r²SCAN run on YPt7Ge2 in I4/mmm finished: net spin moment = 0.00 μB per atom
r²SCAN, from the Fermi surface run on PtSc4Te in Pnma, No. 62 finished: ⟨ωp⟩ = 2.18 eV
the bands' velocities (r²SCAN, with PBEsol's spin-orbit correction) run on ScZrOs2 in Fm-3m finished: bare plasma frequency from the r2SCAN functional, after any correction for spin-orbit effects = 5.75 eV
r²SCAN+rVV10 run on Bi5MnNd3 in P6_3/mcm, No. 193 finished: density = 9.86 g/cm³, decomposition energy (negative if stable) = 76 meV/atom, electronic density of states at the Fermi level N(EF) = 0.37 per eV per atom
r²SCAN+rVV10 run on As3S6Sc in R-3, No. 148, (11-20)-oriented surface finished: surface energy per unit area = 0.16 J m-2
r²SCAN run on N3YZr2 in P-3m1, No. 164 finished: width of the transparency window above the lowest plasmon = 0.12 eV, hyperbolic bandwidth = 0.00 eV, metric chroma (C*) = 68, CIELAB lightness = 91, a* (redness/greenness) = -13, CIE b* = 67
r²SCAN run on Ba2Pd7 in R-3m, No. 166 finished: density = 9.38 g/cm³, decomposition energy (negative if stable) = -2 meV/atom, E_coh per atom = 4.11 eV per atom, electronic density of states at the Fermi level N(EF) = 0.73 per eV per atom
AMSET without the carriers' screening of phonons (r²SCAN's bands fitted to HSE06's, with spin-orbit coupling) run on CaMg5O6 in C2/m, No. 12, temperature: 900, bands: hse06, carriers: electrons, doping: 19 finished: thermoelectric power from AMSET for 10¹⁹ electrons/cm³ at 900 K = -280 μV K⁻¹, AMSET-calculated power factor (PF) at 900 K, maximised over electron concentration = 1.9 μW/(cm K²), AMSET-calculated best-axis power factor (PF) at 900 K, maximized over electron concentration = 1.9 μW/(cm K²), thermoelectric power factor (PF) anisotropy ratio, best/worst axis, with electron doping optimised for the best axis (AMSET, T = 900 K) = 1.0, ZT at optimal n-type doping (T = 900 K, assumed κL) = 0.14
HSE run on BiLuO3 in R3c, No. 161 finished: calculated band-gap energy = 4.25 eV
HSE run on GeSiO4 in I-4 finished: phonon thermal conductivity in the direction of highest conductivity at 300 K from HSE06 Boltzmann transport calculations = 11.74 W/m-K
r²SCAN run on Fe7Ge in Fm-3m, No. 225, (331)-oriented surface finished: surface energy per unit area = 2.17 J m-2
r²SCAN+U, at 300 K with vibrations run on Ni4O5Zn in C2/m, No. 12 finished: vibrationally corrected r²SCAN+U equilibrium volume at 300 K = 9.39 Å³ per atom
AMSET without the carriers' screening of phonons (r²SCAN's bands fitted to HSE06's, with spin-orbit coupling) run on AlN3SiSr in Cc, No. 9, temperature: 600, bands: hse06, carriers: holes, doping: 19 finished: hole mobility at 600 K (AMSET) = 6 cm² V⁻¹ s⁻¹, second-best-axis μp at 600 K computed with AMSET = 4 cm² V⁻¹ s⁻¹, polar optical phonon (POP) fraction of intrinsic hole scattering at 600 K = 97 %, polar optical phonon scattering rate of holes in the pure crystal at 600 K = 278.0 per ps, hole drift mobility μ computed using AMSET at a carrier density of 10¹⁹ cm⁻³ and 600 K = 5 cm² V⁻¹ s⁻¹, AMSET-predicted p-type electrical conductivity at a carrier density of 10¹⁹ cm⁻³ and T = 600 K = 9 S/cm
an optimally tuned hybrid (PBE-based) run on HfOS in P2_13, No. 198 finished: short-range HFX fraction αSR (tuned) = 28.9 %, spread Ω of the Wannier function used in the optimal tuning = 2.24 Å²
phonons alone in r²SCAN, at 300 K run on HfMoN in P4/nmm, No. 129 finished: electron λ_mfp (300 K, r2SCAN) = 9.1 nm
r²SCAN+rVV10 run on wurtzite-derived Mg2N3P finished: volume per atom = 10.7 Å³ per atom; vs experiment: volume = 10.87 Å³/atom (diffraction)
HSE run on orthorhombic perovskite GaO3Sm (remark: 4f levels left out) finished: calculated band-gap energy = 5.70 eV
HSE run on La3Mg2O9Ta in P2_1/c, No. 14 finished: calculated band-gap energy = 5.27 eV; vs experiment: LaMg0.6667Ta0.3333O3 (alloy, perovskite): optical gap = 4.6 eV (powder, diffuse reflectance)
a thermal average over PBEsol's bands (fitted to HSE06's, with spin-orbit coupling) run on AgZn2InTe4 in I-42m finished: m*_cond (electrons, HSE06 bands) = 0.113 mₑ
r²SCAN+rVV10 run on AgPSe in Pnma, No. 62 finished: net spin moment = 0.00 μB per atom
HSE run on O4SiV in I4_1/amd, No. 141 (remark: with a line 91% as strong at 1112 cm⁻¹) finished: frequency of the highest-intensity Raman-active mode at the HSE06 level = 462 1/cm
r²SCAN+rVV10 run on Sc5In2Bi2 in Cmce (remark: the magnetic order is undecided) finished: site magnetic moment (max.) = 0.15 Bohr magnetons, μ_0M_s = 0.04 T, magnitude of the spin polarization at the Fermi level = 27 %, ferromagnetic stabilization energy relative to the lowest competing magnetic order = 1 meV per magnetic atom
r²SCANh run on Cu2Se3SiTeZn in P1, No. 1 finished: calculated minimum direct band gap = 1.73 eV, bandgap calculated with spin–orbit coupling (SOC) = 1.65 eV, density = 5.42 g/cm³, decomposition energy (negative if stable) = 16 meV/atom
GGA-PBEsol run on Ge2Ta in P6_222, No. 180 finished: density = 11.42 g/cm³, decomposition energy (negative if stable) = -73 meV/atom, electronic density of states at the Fermi level N(EF) = 0.41 per eV per atom; vs experiment: density = 11.28 g/cm³ (CrSi2 type, pycnometric)